YV2Ru3 intermetallic (space group P4/mmm), pressurized to 9 GPa; r2SCAN (remark: doubtful: the average over energy may be far from the value at the Fermi level itself, and can even change the other way); mean density of states in a window of roughly ±0.2 eV centred on EF: 0.781 states/eV per atom
NaCl-type yttrium monoarsenide, cell parameters taken from NpAs; SCAN+rVV10; mean density of states in a window of roughly ±0.2 eV centred on EF: 0.086 states/eV per atom
LiUFe4P4 (space group Cmmm); r2SCAN; mean density of states in a window of roughly ±0.2 eV centred on EF: 0.643 states/eV per atom
LaCoAl6 (space group P4/mmm); r²SCAN+SOC; mean density of states in a window of roughly ±0.2 eV centred on EF: 0.392 states/eV per atom
CoCu5 intermetallic (space group P2/m), cell parameters taken from AlCu5; PBEsol; mean density of states in a window of roughly ±0.2 eV centred on EF: 0.691 states/eV per atom; electron spin polarization in an energy window around EF: -54.85 %; shear modulus (VRH average): 49.86 GPa; Hill-averaged Young's modulus: 132.6 GPa; largest local magnetic moment (spin contribution): 1.397 μ_B; VRH Poisson's ratio: 0.330
MgRhCo2C (magnesium rhodium cobalt carbide) (space group P4/mmm), (001)-plane biaxial strain: +2.25%, cell clamped out of plane; PBEsol; mean density of states in a window of roughly ±0.2 eV centred on EF: 0.665 states/eV per atom; electron spin polarization in an energy window around EF: -63.38 %; largest local magnetic moment (spin contribution): 0.545 μ_B; magnetocrystalline anisotropy K per atom (K > 0 for an easy axis): -0.052 meV per atom; uniaxial magnetocrystalline anisotropy constant Ku (positive for easy axis): -0.703 MJ/m³; μ_orb of the most magnetic element: 0.005 μ_B
CaPtFeGe2 (calcium platinum iron germanide) (space group I-4m2), cell parameters taken from CaCuFeGe2; AM05; mean density of states in a window of roughly ±0.2 eV centred on EF: 0.476 states/eV per atom
Cu3SbS4 (space group P-43m), -3% biaxial strain in the (110) plane; r2SCAN; mean density of states in a window of roughly ±0.2 eV centred on EF: 0.166 states/eV per atom; energy difference ΔE with respect to the unstrained lattice: 2.696 meV per atom; direction-averaged in-plane stress σip (positive for tension): -1.292 GPa
Rh3Co (space group Pm-3m), +1.5% uniaxial strain along [110]; LDA; mean density of states in a window of roughly ±0.2 eV centred on EF: 1.604 states/eV per atom; average electron speed at the Fermi level: 3.808 10⁵ m/s; largest local magnetic moment (spin contribution): 0.001 μ_B; electron spin polarization in an energy window around EF: 5.29 %
VTaMoIr (space group F-43m); LDA; mean density of states in a window of roughly ±0.2 eV centred on EF: 0.984 states/eV per atom; average electron speed at the Fermi level: 2.921 10⁵ m/s
Ba2Sr2Zn intermetallic (space group I4/mmm), uniaxial ε_[100] = +2.25%, ε⊥ = 0; PBEsol; mean density of states in a window of roughly ±0.2 eV centred on EF: 1.165 states/eV per atom; energy difference ΔE with respect to the unstrained lattice: 1.706 meV per atom; longitudinal stress in uniaxial tension (+) or compression (−): 0.669 GPa
Zr4O2SbS (space group P-6m2), +2.25% [0001]/[1-100] shear strain; HSE06; mean density of states in a window of roughly ±0.2 eV centred on EF: 0.362 states/eV per atom; energy difference ΔE with respect to the unstrained lattice: 2.023 meV per atom; shearing stress: 1.828 GPa
Pd6NiAg intermetallic (space group P4/mmm), [001] axis strained uniaxially by -0.5%; WC; mean density of states in a window of roughly ±0.2 eV centred on EF: 1.505 states/eV per atom; electron spin polarization in an energy window around EF: -39.87 %; largest local magnetic moment (spin contribution): 0.788 μ_B
WC-type molybdenum monocarbide; vdW-DF-cx; mean density of states in a window of roughly ±0.2 eV centred on EF: 0.213 states/eV per atom; average electron speed at the Fermi level: 5.636 10⁵ m/s; shear modulus (VRH average): 250.7 GPa; Hill-averaged Young's modulus: 612.2 GPa; elastic stiffness coefficient c11: 639.5 GPa; elastic stiffness coefficient c12: 228.1 GPa
NaFeF3 (space group Cmcm), -2% uniaxial strain along [010]; PBEsol; mean density of states in a window of roughly ±0.2 eV centred on EF: 0.674 states/eV per atom; electron spin polarization in an energy window around EF: -100 %; largest local magnetic moment (spin contribution): 3.645 μ_B; energy difference ΔE with respect to the unstrained lattice: 1.097 meV per atom; longitudinal stress in uniaxial tension (+) or compression (−): -1.163 GPa; vs experimental value: NaFeF3 (Pnma): ordered moment = 4.25 μB (for Fe, at 2 K, by neutron diffraction, on a powder)
W2Ru5Ni (space group Amm2); PBEsol; mean density of states in a window of roughly ±0.2 eV centred on EF: 0.680 states/eV per atom; shear modulus (VRH average): 174.4 GPa; Hill-averaged Young's modulus: 444.8 GPa; VRH Poisson's ratio: 0.276; longitudinal acoustic velocity (polycrystalline average): 6.271 km/s; transverse elastic wave velocity in the polycrystal: 3.491 km/s
Sc4BiSe3 (scandium bismuth selenide) (space group Pmmm); LDA; mean density of states in a window of roughly ±0.2 eV centred on EF: 0.581 states/eV per atom
ZnSe (zinc monoselenide) (space group P6_3/mmc); MS2; mean density of states in a window of roughly ±0.2 eV centred on EF: 0.132 states/eV per atom
Ta5Al intermetallic (space group C2/m); HISS; mean density of states in a window of roughly ±0.2 eV centred on EF: 0.482 states/eV per atom
Sr2In6Sn intermetallic (space group P-3m1); MS-PBEl (remark: doubtful); mean density of states in a window of roughly ±0.2 eV centred on EF: 0.460 states/eV per atom
Mn4PdPtNi4 intermetallic (space group P4/m); AM05; mean density of states in a window of roughly ±0.2 eV centred on EF: 0.647 states/eV per atom; electron spin polarization in an energy window around EF: 32.50 %; largest local magnetic moment (spin contribution): 3.445 μ_B
PtGa intermetallic (space group Pm-3m); vdW-DF2; mean density of states in a window of roughly ±0.2 eV centred on EF: 0.529 states/eV per atom; average electron speed at the Fermi level: 6.964 10⁵ m/s
B5NPSb3 (space group Cm); SCAN; mean density of states in a window of roughly ±0.2 eV centred on EF: 0.035 states/eV per atom
BaCu3O4 (barium copper oxide) (space group Cmmm), [100] axis strained uniaxially by -2.25%; PBEsol; mean density of states in a window of roughly ±0.2 eV centred on EF: 0.334 states/eV per atom; electron spin polarization in an energy window around EF: 3.15 %; longitudinal stress in uniaxial tension (+) or compression (−): -4.560 GPa